| Compound | Symmetry | Case | Theory | Remark | Result | measured |
|---|---|---|---|---|---|---|
| NaCl-type InSb | - | uniaxial [111] strain of +0.5% | DFT-PBEsol | without LO-TO splitting | maximum zone-center phonon frequency (no LO-TO splitting) 111 cm⁻¹ | unstrained InSb (F-43m): highest zone-centre phonon 179.5 cm⁻¹ (300 K, THz-TDS and far-FTIR reflectivity) |
| Ba4HgSnS6 | P-3m1 | - | DFT-PBE | - | formation enthalpy -1.44 eV per atom | - |
| WMoSe3Te | No. 156 | - | revTPSS | - | theoretical electronic band gap 0.30 eV | - |
| WMoS4 | - | sheet, +1.5% uniaxial strain in its plane, at right angles to a shortest lattice vector | DFT-PBE | - | theoretical minimum vertical band gap 1.757 eV | - |
| GaSbSe3 | - | two-dimensional structure | MS2 | doubtful | ionization potential 5.00 eV | - |
| BaAl2TiO6 | No. 121 | - | SevenNet-l3i5 (machine-learned potential) | - | formation enthalpy -2.69 eV per atom | - |
| La2RuMnO6 | Fm-3m | - | PET-OMat-S (machine-learned potential) | - | volume 12.8 Å³ per atom | - |
| Na2PbSnO4 | No. 187 | under an applied pressure of 10 GPa | revTPSS | - | DOS near EF (about ±0.2 eV) 0.133 states/eV per atom | - |
| ordered Sn0.5Ge0.5 | No. 186 | under an applied pressure of 6 GPa | DFT-PBE | - | density 5.873 g/cm3; average nearest-neighbour interatomic distance 2.597 Å; shortest interatomic distance involving Sn 2.597 Å | - |
| Ca3AsP | No. 221 | - | r2SCANh | - | theoretical electronic band gap 1.07 eV | - |
| CsRbBi2F8 | No. 10 | +1% biaxial strain parallel to (010) | DFT-PBEsol | - | longest F bond length in the first coordination shell 2.603 Å; εzz (z normal to the (010) plane) -0.846 % | - |
| Cs3CoBr5 | I4/mcm | spins alternating (101) planes | DFT-PBE | doubtful | theoretical electronic band gap 1.03 eV | - |